compound; space group; system; method; remark; result; experiment
Au2CuSn4; C2/m; (001) slab, slab thickness = 11.7 Å; r²SCAN; -; mean density of states in a window of roughly ±0.2 eV centred on EF 0.369 states/eV per atom; -
NbPd2; Immm; (010) slab, slab thickness = 5.9 Å; HSE; -; mean density of states in a window of roughly ±0.2 eV centred on EF 0.667 states/eV per atom; -
Co4Pt5Cu; P4/mmm; (101) slab, slab thickness = 10.6 Å; r2SCAN+rVV10; -; "mean density of states in a window of roughly ±0.2 eV centred on EF 0.688 states/eV per atom; spin polarization P close to the Fermi level -47.17 %; largest local magnetic moment (spin contribution) 2.245 μ_B"; -
PdAu3; P63/mmc; -; AM05; -; mean density of states in a window of roughly ±0.2 eV centred on EF 0.313 states/eV per atom; -
UGeTe; I4/mmm; -; PBEsol+SOC; doubtful; "mean density of states in a window of roughly ±0.2 eV centred on EF 1.791 states/eV per atom; largest local magnetic moment (spin contribution) 1.283 μ_B; magnitude of the largest atomic orbital magnetic moment 2.043 μ_B"; ordered moment = 1.5 μB (for U, 4 K, neutron powder diffraction)
Zr3Ti3GeSi2; P-62m; (10-10) surface, 12.2 Å film; r²SCAN; -; mean density of states in a window of roughly ±0.2 eV centred on EF 0.904 states/eV per atom; -
UCuC2; P4/nmm; -; r²SCAN; -; "mean density of states in a window of roughly ±0.2 eV centred on EF 0.397 states/eV per atom; spin polarization P close to the Fermi level 30.80 %; largest local magnetic moment (spin contribution) 1.111 μ_B"; -
Zr4Ru; I4/m; (110) surface, 11.0 Å film; r²SCAN; -; mean density of states in a window of roughly ±0.2 eV centred on EF 0.973 states/eV per atom; -
Ca3Mg4; P63/m; (0001) slab, slab thickness = 8.2 Å; TM; -; mean density of states in a window of roughly ±0.2 eV centred on EF 0.896 states/eV per atom; -
NiAgCu4; P-3m1; (11-20) surface, 7.8 Å film; vdW-DF-C09; -; "mean density of states in a window of roughly ±0.2 eV centred on EF 0.511 states/eV per atom; spin polarization P close to the Fermi level -20.80 %; largest local magnetic moment (spin contribution) 0.413 μ_B"; -
MnPt2Zn8; Immm; (010) slab, slab thickness = 10.5 Å; HSE; not the ground state; "mean density of states in a window of roughly ±0.2 eV centred on EF 0.263 states/eV per atom; largest local magnetic moment (spin contribution) 4.367 μ_B"; -
Au3Cu; P63/mmc; -; r2SCAN-L; -; mean density of states in a window of roughly ±0.2 eV centred on EF 0.316 states/eV per atom; -
Co2GaAl; Fm-3m; -; HSE; -; "mean density of states in a window of roughly ±0.2 eV centred on EF 0.232 states/eV per atom; average Fermi velocity 4.203 10⁵ m/s"; -
Zr3RhN; Cmcm; (110) slab, slab thickness = 9.4 Å; HSE; -; mean density of states in a window of roughly ±0.2 eV centred on EF 0.621 states/eV per atom; -
Ca2Pd2Cu; -; slab model of the (100) surface, thickness: approx. 7 Å, indexing: ordered cell, substitution: Mg for outermost Ca; GGA-PBEsol; -; mean density of states in a window of roughly ±0.2 eV centred on EF 0.445 states/eV per atom; -
Pt5Pd; P4/mmm; (110) slab, slab thickness = 3.9 Å; GAM; doubtful; mean density of states in a window of roughly ±0.2 eV centred on EF 1.791 states/eV per atom; -
Co2Pt2Cu; Imm2; (010) slab, slab thickness = 7.2 Å; GAM; -; "mean density of states in a window of roughly ±0.2 eV centred on EF 1.090 states/eV per atom; spin polarization P close to the Fermi level -70.84 %; largest local magnetic moment (spin contribution) 2.072 μ_B"; -
AgAl3; Pmmn; (010) slab, slab thickness = 4.0 Å; optB88-vdW; doubtful; mean density of states in a window of roughly ±0.2 eV centred on EF 0.554 states/eV per atom; -
CaIr2B2; -; (010) film, about 9 Å thick, with Sr for the outermost Ca; GGA-PBEsol; -; mean density of states in a window of roughly ±0.2 eV centred on EF 0.416 states/eV per atom; -
CoPt2; I41/amd; (110) surface, 4.0 Å film; r²SCAN; -; "mean density of states in a window of roughly ±0.2 eV centred on EF 0.793 states/eV per atom; spin polarization P close to the Fermi level -38.58 %; largest local magnetic moment (spin contribution) 2.326 μ_B"; -
BaCaAu2; P4/mmm; -; OFR2; -; "mean density of states in a window of roughly ±0.2 eV centred on EF 0.693 states/eV per atom; average Fermi velocity 5.067 10⁵ m/s"; -
ZrTaAlC; P63mc; -; GGA-PBEsol; -; mean density of states in a window of roughly ±0.2 eV centred on EF 0.313 states/eV per atom; -
Y3Zn2Ga; P4/mmm; (110) slab, slab thickness = 5.0 Å; WC; -; mean density of states in a window of roughly ±0.2 eV centred on EF 1.351 states/eV per atom; -
Ba2As; I4/mmm; -; GGA-PBEsol; -; mean density of states in a window of roughly ±0.2 eV centred on EF 0.619 states/eV per atom; -
BaScP; P4/nmm; (100) slab, slab thickness = 10.5 Å; r2SCAN+SOC; -; mean density of states in a window of roughly ±0.2 eV centred on EF 1.150 states/eV per atom; -
D019 Ni3In; -; -; LDA; -; "mean density of states in a window of roughly ±0.2 eV centred on EF 1.259 states/eV per atom; spin polarization P close to the Fermi level -24.54 %; largest local magnetic moment (spin contribution) 0.132 μ_B"; -
NiCuIn4; -; (101) film, about 7 Å thick ({111} on the underlying cubic axes), with Sn for the outermost In; optPBE-vdW; -; mean density of states in a window of roughly ±0.2 eV centred on EF 0.496 states/eV per atom; -
MgMnP; P4/nmm; (100) slab, slab thickness = 9.3 Å; LDA; -; "mean density of states in a window of roughly ±0.2 eV centred on EF 0.695 states/eV per atom; spin polarization P close to the Fermi level -0.52 %; largest local magnetic moment (spin contribution) 2.836 μ_B"; -
Ta3WMo2; P4/mmm; (110) slab, slab thickness = 4.5 Å; HSE; -; mean density of states in a window of roughly ±0.2 eV centred on EF 0.881 states/eV per atom; -
TaMo2N3; P-31m; (10-10) slab, slab thickness = 12.9 Å; HSEsol; -; mean density of states in a window of roughly ±0.2 eV centred on EF 0.336 states/eV per atom; -
Ti4CoZn3; P4/mmm; (110) slab, slab thickness = 8.5 Å; r²SCAN; -; "mean density of states in a window of roughly ±0.2 eV centred on EF 0.636 states/eV per atom; spin polarization P close to the Fermi level 7.62 %; largest local magnetic moment (spin contribution) 1.625 μ_B"; -
Sn2Se3; R-3c; (10-11) slab, slab thickness = 8.7 Å; rMGGAC; doubtful: the run may have ended in a false, metastable or unconverged electronic or spin state; mean density of states in a window of roughly ±0.2 eV centred on EF 0.477 states/eV per atom; -